Simulation summary

Within DFT (PBE), Ga₂Mn₆ScGe₄ (P6/mmm, #191) is found to have a density of 7.25 g/cm³, an energy above competing phases of 23 meV/atom, a cohesive energy of 3.92 eV/atom and a states at Fermi level of 0.59 per eV per atom.
CsMnO₄Te (C2/m, #12) was studied in PBE+U, where its formation energy equals -1.74 eV/atom.
Within DFT (r2SCAN), ZnFe₄V₂Ge (P4/mmm, #123) is found to have a largest atomic moment of 1.87 μB, a magnetisation of 0.00 T and a size of the spin polarisation at Fermi level of 0.0 %.
manganese monoselenide (P4̄3m, #215) (species: O2) was studied in r2SCAN+rVV10, where its energy given off on taking up O2 equals 4.94 eV per molecule and its mass that the first step takes up as O2 equals 8.0 %.
B2 ScCu (Pm-3m) was studied in DFT (r2SCAN), where its formation energy equals -0.27 eV/atom.
AlBP₂O₈ (C2, #5) was studied in DFT (r2SCAN), where its formation energy equals -2.64 eV/atom.
Within r2SCAN+rVV10, Zn₃Nd₃Ge₄ (I4̄3d, #220) is found to have a volume of 21.1 Å³/atom.
Within r2SCAN+rVV10, Bi₃Zn₂Na₃ (Cmcm, #63) is found to have a volume of 27.1 Å³/atom.
Within DFT (r2SCAN), Al3B2P3O12(PO4)2 (I-4) is found to have a density of 2.51 g/cm³, an energy above competing phases of 29 meV/atom and a cohesive energy of 5.91 eV/atom.
Within r2SCAN+rVV10, TcCr₂Li₄O₇ (P1, #1) is found to have a magnetic moment of 0.50 μB/atom.
AgTcO₅P (Pna2₁, #33) was studied in DFT (r2SCAN), where its formation energy equals -1.64 eV/atom.
Within hybrid DFT (HSE06), barium manganese arsenide (I4/mmm, #139) is found to have a computed least direct gap of 1.39 eV and a density of 5.46 g/cm³.
Mn₂YCaO₆ (P2₁/m, #11) was studied in DFT (r2SCAN), where its density equals 5.19 g/cm³, its energy above competing phases equals -13 meV/atom, its cohesive energy equals 5.82 eV/atom and its states at Fermi level equals 0.15 per eV per atom.
NH₂S₃Cl₄ (P1, #1) was studied in r2SCAN+D4, where its magnetic moment equals 0.00 μB/atom.
Within r2SCAN+rVV10, AgCs₂Cl₃ (Pnma, #62) is found to have a volume of 33.7 Å³/atom. As measured, AgCs2Cl3 (Pnma) has a volume of 34.51 Å³/atom (diffraction).
Within r2SCAN+rVV10, β-nickel(III) oxide hydroxide (C2/m, #12) is found to have a volume of 8.2 Å³/atom.